Calculated properties

Compound & Space group & System & Method & Result & expt. \\
\hline
ruthenium metal & - & under 1.5 GPa & GGA-PBEsol & single-crystal elastic constant C13 197.7 GPa; single-crystal elastic constant C33 714.9 GPa; single-crystal elastic constant C44 208.9 GPa; VRH Poisson's ratio 0.246; polycrystalline longitudinal sound velocity 7.146 km s⁻¹; aggregate shear-wave velocity VS 4.146 km s⁻¹ & Ru (P63/mmc) at ambient pressure: longitudinal speed of sound = 6530 m/s, or 6.53 km/s, transverse speed of sound = 3668 m/s (polycrystal, 293 K); Ru (hcp, P63/mmc) at ambient pressure: C13 = 168.2 GPa (single crystal, 298 K), C33 = 624.2 GPa (single crystal, 298 K, adiabatic), Poisson's ratio = 0.25; Ru (hexagonal, P63/mmc) at ambient pressure: C44 = 189.2 GPa (single crystal, 293 K, ultrasonic) \\
MoSi2-type Hf2Cu & - & - & GGA-PBEsol & single-crystal elastic constant C13 103.7 GPa; single-crystal elastic constant C33 175.9 GPa; single-crystal elastic constant C44 76.83 GPa; VRH Poisson's ratio 0.299; polycrystalline longitudinal sound velocity 4.053 km s⁻¹; aggregate shear-wave velocity VS 2.168 km s⁻¹ & - \\
hexagonal TiAgGa2 & P-6m2 & - & GGA-PBEsol & single-crystal elastic constant C13 80.96 GPa; single-crystal elastic constant C33 216.5 GPa; single-crystal elastic constant C44 64.39 GPa; intraband plasma frequency ωp (isotropic average) 3.923 eV; in-plane Drude plasma frequency 4.502 eV; free-carrier plasma energy in the c direction 2.373 eV & - \\
tetragonal WRuRhAl & P4mm & - & GGA-PBEsol & single-crystal elastic constant C13 214.7 GPa; single-crystal elastic constant C33 339.2 GPa; single-crystal elastic constant C44 169.5 GPa; intraband plasma frequency ωp (isotropic average) 6.042 eV; in-plane Drude plasma frequency 6.177 eV; free-carrier plasma energy in the c direction 5.762 eV & - \\
hexagonal BeZnS2 & P63mc & - & GGA-PBEsol & single-crystal elastic constant C13 46.14 GPa; single-crystal elastic constant C33 188.1 GPa; single-crystal elastic constant C44 38.92 GPa; VRH Poisson's ratio 0.277; polycrystalline longitudinal sound velocity 6.498 km s⁻¹; aggregate shear-wave velocity VS 3.607 km s⁻¹ & - \\
tetragonal Zn3STe2 & I-4m2 & - & GGA-PBE & single-crystal elastic constant C13 38.70 GPa; single-crystal elastic constant C33 66.85 GPa; single-crystal elastic constant C44 30.27 GPa; VRH Poisson's ratio 0.293; polycrystalline longitudinal sound velocity 4.019 km s⁻¹; aggregate shear-wave velocity VS 2.173 km s⁻¹ & - \\
hexagonal LaGa2 & P6/mmm & - & GGA-PBEsol & single-crystal elastic constant C13 40.13 GPa; single-crystal elastic constant C33 105.7 GPa; single-crystal elastic constant C44 60.19 GPa; VRH Poisson's ratio 0.195; polycrystalline longitudinal sound velocity 4.728 km s⁻¹; aggregate shear-wave velocity VS 2.910 km s⁻¹ & - \\
Pb2SSe & P3m1 & - & revPBE & single-crystal elastic constant C13 14.83 GPa; single-crystal elastic constant C33 41.41 GPa; single-crystal elastic constant C44 22.06 GPa; VRH Poisson's ratio 0.231; polycrystalline longitudinal sound velocity 2.735 km s⁻¹; aggregate shear-wave velocity VS 1.617 km s⁻¹ & - \\
rhombohedral magnesium germanium nitride & R-3m & (0001) plane strained biaxially by +3% & GGA-PBEsol & single-crystal elastic constant C13 41.54 GPa; single-crystal elastic constant C33 369.5 GPa; single-crystal elastic constant C44 119.4 GPa; elastic strain energy 27.07 meV atom⁻¹; mean biaxial stress (tension positive) 14.40 GPa; VRH Poisson's ratio 0.191 & - \\
TiAgMoAl5 & P4/mmm & - & GGA-PBEsol & single-crystal elastic constant C13 85.75 GPa; single-crystal elastic constant C33 211.7 GPa; single-crystal elastic constant C44 86.23 GPa; largest single-site spin moment (m_max) 0.463 Bohr magnetons; VRH Poisson's ratio 0.250; polycrystalline longitudinal sound velocity 6.651 km s⁻¹ & - \\
tetragonal Cd2BeSe3 & I-4m2 & - & GGA-PBEsol & single-crystal elastic constant C13 51.29 GPa; single-crystal elastic constant C33 87.70 GPa; single-crystal elastic constant C44 25.47 GPa; VRH Poisson's ratio 0.343; polycrystalline longitudinal sound velocity 4.006 km s⁻¹; aggregate shear-wave velocity VS 1.960 km s⁻¹ & - \\
Lu & P63/mmc & - & GGA-PBEsol & single-crystal elastic constant C13 23.20 GPa; single-crystal elastic constant C33 99.82 GPa; single-crystal elastic constant C44 34.58 GPa; intraband plasma frequency ωp (isotropic average) 4.382 eV; in-plane Drude plasma frequency 3.715 eV; free-carrier plasma energy in the c direction 5.477 eV & C13 = 28 GPa (single crystal, ultrasonic), C33 = 80.9 GPa (295 K, measured values compiled by Hearmon), C44 = 26.79 GPa (hcp, single crystal, 300 K) \\